## SnZnSSe (P-6m2), at 4 GPa
HSE06@PBE results
theoretical bandgap: 0.6 eV

## BaSrTiPbO6 (Pmm2, orthorhombic)
HSEsol results
theoretical bandgap: 2.7 eV

## GaN, constrained to the AlN lattice
DFT-HSE06 results
theoretical bandgap: 3.9 eV
lab value: unstrained GaN (hexagonal, P63mc): band gap = 3.4 eV

## ScGa2BN4 (Pm, monoclinic)
DFT-PBEsol results
theoretical bandgap: 2.3 eV

## NaBrF (I4/mmm, tetragonal)
DFT-PBE results
theoretical bandgap: 0.7 eV

## AlN, uniaxial strain ε = -1% along [0001]
HSE03 results
theoretical bandgap: 5.3 eV
lab value: unstrained AlN (2H, P63mc): band gap = 6.2 eV (direct)

## TaSbO5 (Pm, monoclinic), uniaxial strain ε = +1.2% along [010]
HSE06@PBE results
theoretical bandgap: 2.5 eV

## Hf2WVO8 (Cmmm, orthorhombic)
DFT-PBEsol results
theoretical bandgap: 0.0 eV

## NaAg3H4 (Pmmm)
DFT-PBE results
theoretical bandgap: 0.0 eV

## SrPbZr2O6 (I-42m, tetragonal), +3% axial strain along [100] at fixed cross-section
PBE0@PBE results
theoretical bandgap: 5.4 eV

## Ge7Si5 (Cm, monoclinic), (001) biaxial strain, ε = -2.4%
HSE06@PBE results
theoretical bandgap: 0.8 eV

## InGaSb2 (P1), Cm order with 58% unlike pairs
DFT (LDA) results
theoretical bandgap: 0.0 eV
lab value: Ga0.5In0.5Sb (alloy, F-43m): band gap = 0.43 eV

## BaCu2Se2 (I4/mmm, tetragonal)
HSE03 results
theoretical bandgap: 1.1 eV
lab value: BaCu2Se2 (Pnma): band gap = 1.63 eV (diffuse reflectance)

## Ge2SiC (P-4m2, tetragonal), (001) biaxial strain, ε_∥ = +2%, ε_⊥ = 0
DFT-PBEsol results
theoretical bandgap: 0.0 eV

## YAl2N3 (P-3m1, trigonal), constrained to the YSc2N3 lattice
WC results
theoretical bandgap: 1.0 eV

## Al2NAs (Pmn21), +2% uniaxial strain along [100]
r2SCAN+D3(BJ) results
theoretical bandgap: 0.0 eV

## NaMoC3 (Pm-3m, cubic)
r2SCAN+rVV10 results
theoretical bandgap: 0.0 eV

## ordered Mg0.5Cd0.25Zn0.25Se (P4/mmm, tetragonal), (110) biaxial strain, ε_∥ = -2.25%, ε_⊥ = 0
DFT-r2SCAN results
theoretical bandgap: 0.0 eV

## InS (P63/mmc, hexagonal), starting from the NiAs-type structure
DFT-HSE06 results
theoretical bandgap: 0.0 eV
lab value: InS (orthorhombic, Pnnm): band gap = 1.9 eV

## Ba2NbPbO6 (P4/mmm, tetragonal), constrained to the Sr2NbPbO6 lattice
DFT-PBEsol results
theoretical bandgap: 0.0 eV

## KTlTeCl6 (P42/mmc, tetragonal), under an applied pressure of 4.5 GPa
HSE06@PBE results
theoretical bandgap: 2.7 eV

## ordered K0.5Li0.5BiO3 (R32, rhombohedral), constrained to the KLiNb2O6 lattice
HSE06@PBE results
theoretical bandgap: 1.4 eV

## AlB7N8 (Cmm2, orthorhombic), uniaxial strain ε = -1% along [100]
HSE06@PBE results
theoretical bandgap: 5.4 eV

## RbSrLaMoO6 (F-43m, cubic)
HSE06@PBE results
theoretical bandgap: 3.6 eV